Computed values

- NaGaTe₂ (I4/mcm): PBEsol bulk modulus B_0 26 GPa
- tantalum monoarsenide (I4₁md): PBE mean atomic volume 18 Å3/atom
- Fe₄Ni₃ (Immm), biaxially strained by -3.6% in the (001) plane: PBEsol mean atomic volume 10 Å3/atom
- In2TeS (Fmmm), -1% biaxial strain in the (100) plane: r²SCAN mean atomic volume 30 Å3/atom
- PbZnSe₂, two-dimensional (2D) nanosheet, +3% equibiaxial in-plane strain: PBE (remark: without LO-TO splitting) ω_max(Γ) 209 cm⁻¹
- TaWCo₃Cu (R3m), biaxially strained by +0.5% in the (0001) plane: EAM (force field) E_strained − E_unstrained 0.647 meV atom⁻¹, average in-plane stress (tensile positive) 1.629 GPa
- PbSnCl₄, two-dimensional (2D) nanosheet, lattice parameters set to PbSnBr₄ values: PBE average nearest-neighbor distance 2.916 Å, out-of-plane distance between the outermost atoms 2.872 Å, average Cl-site bond length (3 nearest neighbors) 2.931 Å
- CdMgSSe (P3m1): PBEsol direction-averaged hole mass m_h (harmonic mean) 0.402 m_e
- GeSiO₄ (P3), ordering with P3 symmetry, 62% of pairs unlike: HSE06@PBE computed band gap E_g 5.6 eV
- Ga3Al3P2N4 (Cm), on the lattice of Ga3Al3As2N4: PBEsol computed band gap E_g 2.1 eV
- Cd₂SeTe (P3m1): HSE06@PBE computed band gap E_g 0.9 eV
- Rb₂SrPbBr₆ (P2₁/c): PBE mean atomic volume 40 Å3/atom
- barium monoselenide (P6₃/mmc), optimized at 0.5 GPa from an initial P63/mmc cell: PET-OMat-S (machine-learned potential) Voigt–Reuss–Hill shear modulus 18.44 GPa, Young's modulus (Voigt–Reuss–Hill average) 47.10 GPa, relative enthalpy (rocksalt structure taken as zero) 63.98 meV atom⁻¹
- Ir2Ni2GeSi (P3m1): PET-OMat-S (machine-learned potential) bulk modulus B_0 178 GPa
- anatase-type SnO2 (I41/amd): PBEsol0 computed band gap E_g 3.7 eV [measured: SnO2 (phase not stated): band gap = 3.5 eV (before swift heavy ion irradiation)]
- InGaAl₂O₆ (Cm): MACE-MPA-0 (machine-learned potential) mean atomic volume 11 Å3/atom
- B₂NP (P6̄m2): rev-vdW-DF2 softest optical mode frequency at q = 0 (negative if unstable) -229.1 cm⁻¹
- SiO2 (P6322): GW (G₀W₀@PBE) computed band gap E_g 8.6 eV [measured: SiO2 (amorphous, fused silica): band gap = 9.0 eV (298 K)]
- rock salt cadmium monoxide: r2SCAN+rVV10 mean atomic volume 13 Å3/atom [measured: volume = 12.94 Å³/atom (diffraction)]
- HfZrO4 (P21), -0.8% biaxial strain in the (100) plane: PBE longest Hf–X distance (X = first-shell neighbor) 2.249 Å, (100) out-of-plane strain 0.596 %
- Cu₄AgCl₅ (Immm): PBE (remark: doubtful) density of states within about 0.2 eV of the Fermi energy 0.046 states/eV per atom
- molybdic anhydride, two-dimensional (2D) nanosheet: LAK electron affinity 6.6 eV
- delafossite AgAlO2 (R-3m): PBEsol+U+D3 (remark: doubtful) direction-averaged hole mass m_h (harmonic mean) 0.985 m_e
- RbLaF₄ (R3̄m), biaxially strained by +1.6% in the (0001) plane: optB88-vdW computed minimum direct energy gap 6.310 eV
- MnAlO₃ (P1̄), biaxially strained by -2.4% in the (001) plane: PBE largest single-site spin moment (m_max) 3.483 μ_B, E_strained − E_unstrained 13.90 meV atom⁻¹, average in-plane stress (tensile positive) -9.507 GPa
- WTiCSi (R3m): MACE-MPA-0 (machine-learned potential) stiffness matrix element C44 62.23 GPa, ν_H 0.320, v_L (polycrystal) 5.738 km/s, speed of sound (shear waves, polycrystal) 2.954 km/s, elastic Debye temperature θ_D 420.2 K
- PbFe₂HfO₆ (R3): TPSS magnetization M 0.0 μB per atom
- Ti₂TaCo₃ (P4/mmm): LDA crystal density 10.01 g/cm³, average nearest-neighbor distance 2.480 Å, length of lattice vector a 2.853 Å, c-axis length 9.238 Å, average distance from the Co site to its first coordination shell 2.686 Å
- KLaHf₂O₆ (P4/mmm), at p = 3 GPa: PBEsol computed minimum direct energy gap 3.603 eV
- BiSbS₃ (C2/m): r2SCAN+D3(BJ) average distance from the S site to its first coordination shell 2.588 Å
- beta-trisilicon tetranitride (P6₃/m), biaxially strained by +3% in the (112̄0) plane: PBEsol direction-averaged hole mass m_h (harmonic mean) 0.996 m_e, average in-plane stress (tensile positive) 13.09 GPa
- InGa2Al3P6 (Cm), +1.6% uniaxial strain along [001]: PBEsol+D3 computed band gap E_g 1.3 eV